Calculated properties

With PET-MAD-S 1.6 (machine-learned potential), we obtain for monoclinic Zn₂CdGe₃As₆ (space group C2) a transverse sound velocity vt of the polycrystalline aggregate of 2.509 km s⁻¹ and a θD^el of 290.2 K.
When Co4N (Pm-3m) is measured, the ordered moment is 1.48 μB (film, for Co, 300 K, XMCD). Calculations on Co4N (space group Pm-3m) (-1.5% biaxial strain in the (111) plane) with PBEsol yield an electronic DOS in a window of about ±0.2 eV centered on the Fermi energy of 1.310 states/eV per atom, an electron spin polarization in an energy window around EF of -77.08 %, a maximum site-projected spin moment of 1.921 μ_B, a ΔE vs. the undeformed cell of 5.142 meV/atom and a mean in-plane stress σ∥ (positive = tensile) of -5.719 GPa.
Calculations on Ti2Hf2CN3 (space group Imm2) with RPA@r2SCAN yield a formation energy of -1.60 eV/atom.
With PET-OMat-S (machine-learned potential), we obtain for hexagonal Zr₃C₂As (space group P6₃/mmc) a lowest zone-centre optic mode frequency (negative when imaginary) of 73.77 1/cm.
With MACE-MPA-0+D3(BJ) (machine-learned potential), we obtain for monoclinic CsLiSnBr₄Cl₂ (space group C2) a formation energy of -1.49 eV/atom.
Calculations on Rb2Pb2STe2 (space group C2/m) with r²SCAN yield a formation energy of -0.83 eV/atom.
With MACE-MPA-0 (machine-learned potential), we obtain for orthorhombic In₅GaP₄Sb₂ (space group C222) (uniaxial strain ε = +0.5% along [010]) a cell volume per atom of 28.6 Å^3/atom.
Calculations on rock-salt tin arsenide (at 2 GPa) with PBEsol (remark: without LO-TO splitting) yield a highest optical phonon frequency at Γ of 107 1/cm.